With HSE06@PBE, we obtain for δ-gallium monoselenide a calculated minimum direct energy gap of 1.693 eV. Measurements on GaSe (P63mc) find a band gap of 3.5 eV (film, 1 layer, 77 K, scanning tunnelling spectroscopy). With PW91, we obtain for Au4In7Sn (space group P-43m) a density of states within about 0.4 eV of the Fermi energy of 0.362 states/eV per atom. With DFT (PBEsol), we obtain for Ag substituting for Cd (site 1 of 2) in MgCdZnO3 (space group Cm) (16.7% Ag) a total spin moment per cell of 0.999 Bohr magnetons and a largest local spin magnetic moment μ_spin of 0.304 Bohr magnetons. With HSE06@PBE, we obtain for the (11-20) surface plane of potassium bismuth disulfide (KBiS2) (space group R-3m) (8.3 Å film) a calculated band-gap energy of 2.72 eV. Experiment gives bulk KBiS2 (R-3m) a band gap of 1.55 eV (powder, diffuse reflectance). Calculations on a 2D sheet of ordered In0.5Ga0.5S (space group P-3m1) (3 layers) with PBE+D3(BJ) (remark: doubtful) yield a conduction band minimum below the vacuum level of 4.44 eV. With DFT (PBE), we obtain for the (10-10) surface of AlGaN2 (space group R-3m) (5.1 Å film) a surface energy per unit area of 1.96 J m⁻². Calculations on the (010) surface of NbSn2 (space group Fddd) (7.4 Å film) with DFT (PBEsol) yield a surface energy per unit area of 1.36 J m⁻². With SevenNet-l3i5 (machine-learned potential), we obtain for the (100) surface of KNa2AsO4 (space group I-42m) (11.5 Å film) a surface energy per unit area of 0.46 J m⁻².